Calculated properties

formula, space group, system, method, remark, result, observed
B20 OsSi, -, -, HSE06@PBE, -, "computed direct gap Eg,dir 0.978 eV", band gap 0.34 eV (direct)
SrNiGe, Pnma, -, GGA-PBE, -, average volume per atom 23 Å^3/atom, "volume 22.71 Å³/atom (293 K, diffraction)"
ZnTe, P63mc, -, GGA-PBEsol, doubtful, "orientationally averaged electronic relative permittivity εr,∞ 8.932; polarization-averaged long-wavelength refractive index 2.989", "ZnTe (cubic, F-43m): electronic permittivity 7.3 (300 K); ZnTe (zincblende, F-43m): refractive index 3.06 (single crystal, at 589 nm, 298 K)"
Ga2TeS, P-6m2, -, MACE-MPA-0+D3(BJ) (machine-learned potential), -, lowest Γ-point phonon frequency excluding acoustic modes (imaginary reported as negative) 22.97 cm⁻¹, -
KInCu2O4, Amm2, -, GGA-PBEsol, -, average volume per atom 13 Å^3/atom, -
CdCl2, P-3m1, -, PBE+D3(BJ), -, density 4.074 g/cm3; average nearest-neighbor distance ⟨dNN⟩ 2.655 Å; cell length a 3.856 Å; unit cell dimension c 5.801 Å; minimum Cd–neighbor distance d_min 2.655 Å, "CdCl2 (rhombohedral, R-3m): density 4.08 g/cm³ (298 K)"
BaLaMnO4, Aem2, -, r²SCAN, -, magnetic moment 0.6 μB per atom, -
MnBr2, -, "2D form, strained +1.5% along both in-plane axes", GGA-PBE, -, lowest Γ-point phonon frequency excluding acoustic modes (imaginary reported as negative) 76.98 cm⁻¹, -
layered perovskite K2La2Ti3O10, -, "biaxial ε∥ = +0.8%, (110) plane", GGA-PBE, doubtful, orientationally averaged effective hole mass (harmonic average) 1.915 m_0, -
epsilon-GaTe, P-6m2, -, PET-OMat-S+D3(BJ) (machine-learned potential), -, lowest Γ-point phonon frequency excluding acoustic modes (imaginary reported as negative) 20.92 cm⁻¹, -
VNbN2, P3m1, -, GGA-PBE, -, DOS near EF (about ±0.2 eV) 0.555 states/eV per atom; average vF 2.633 10⁵ m/s, -
Hf3Ge, Pm-3n, -, PET-OMat-S (machine-learned potential), -, average volume per atom 20 Å^3/atom, -
La2AlRuO6, P4/mmm, under 6 GPa, LAK, -, DOS near EF (about ±0.2 eV) 0.383 states/eV per atom, -
Ba2OsGaO6, Fm-3m, -, MACE-MPA-0 (machine-learned potential), not the ground state; without LO-TO splitting, top zone-centre optical mode 676 cm⁻¹, -
TaNb4C5, C2/m, -3% uniaxial deformation along [010], PET-OMAD-S (machine-learned potential), -, elastic strain energy 10.77 meV/atom; stress along the uniaxial loading direction (positive for tension) -10.78 GPa, -
Ga3AsSb2, Imm2, +0.5% uniaxial deformation along [010], r2SCAN+rVV10, -, computed electronic band gap 0.0 eV, -